Computed values

* C15 Rh2Lu (Fd-3m): revPBE magnetic moment 0.00 μB/atom
* demicheleite-(I) (BiSI): revPBE+D3 computed Eg 1.71 eV [observed: band gap = 1.63 eV (band-edge photoluminescence peak at room temperature)]
* Na2MoO4 (Fd-3m): r2SCAN meta-GGA ε_inf 2.79
* B2 AgMg (Pm-3m): DFT (PBEsol) lattice constant a 3.283 Å [observed: a = 3.31 Å (β', powder, 295 K, slightly Ag-rich, 17.34 wt% Mg, X-ray diffraction)]
* AuHf (P4/nmm): r2SCAN+D3 formation energy from the elements -0.59 eV/atom
* In3Lu5 (P6_3/mcm): B3LYP volume 28.0 Å³/atom
* geikielite (TiMgO3): revPBE+D3 ε_inf 4.69
* LiH3Se2O6 (Pc): PBE+D3 lattice constant a 5.467 Å, b-axis lattice constant 7.907 Å, unit cell dimension c 7.087 Å, lattice angle β 122.31 deg
* Ga4BaSe7 (Pc): AM05 formation energy from the elements -0.86 eV/atom
* EuK2SiSe5 (P2_1/c): BEEF-vdW Eu spin moment 6.87 Bohr magnetons
* RhLa (Cmcm): SCAN formation energy from the elements -0.79 eV/atom [observed: formation enthalpy = -113 kJ/mol (298 K, high temperature calorimetry)]
* Fe2As (P4/nmm): BLYP volume 14.5 Å³/atom [observed: volume = 13.10 Å³/atom (diffraction)]
* Ti2Na2Sb2O (I4/mmm): PBE+D3 Ti spin moment 0.24 Bohr magnetons
* rock-salt SrTe (Fm-3m), on the r2SCAN+rVV10 structure: PBEsol-1/2 computed Eg 3.25 eV [observed: smallest direct gap = 3.6 eV (optical spectroscopy)]
* zircon-type ZrSiO4: BEEF-vdW computed direct band gap 4.75 eV
* B1 PbTe: r2SCAN meta-GGA computed Eg 1.09 eV [observed: band gap = 0.19 eV (rock salt, 4 K, earlier experiment)]